DFT results

Calculations on Nb₂Na₃S₁₁ (C2/c, No. 15) with DFT (PBEsol) yield an atomic volume of 23.7 A^3/atom.
With DFT (PBEsol), we obtain for InAlS3 (P63/mmc) an atomic volume of 20.4 A^3/atom.
With r2SCAN+D3(BJ), we obtain for C₁₀H₆O₆ (C2/c, No. 15) (P = 6 GPa) an atomic volume of 8.0 A^3/atom. Experiment gives C10H6O6 (C2/c) at ambient pressure a volume of 10.47 Å³/atom (296 K, diffraction).
With SevenNet-l3i5 (machine-learned potential), we obtain for Pt2Pd5 (C2/m) (+2% biaxial strain in the (001) plane) an atomic volume of 15.7 A^3/atom.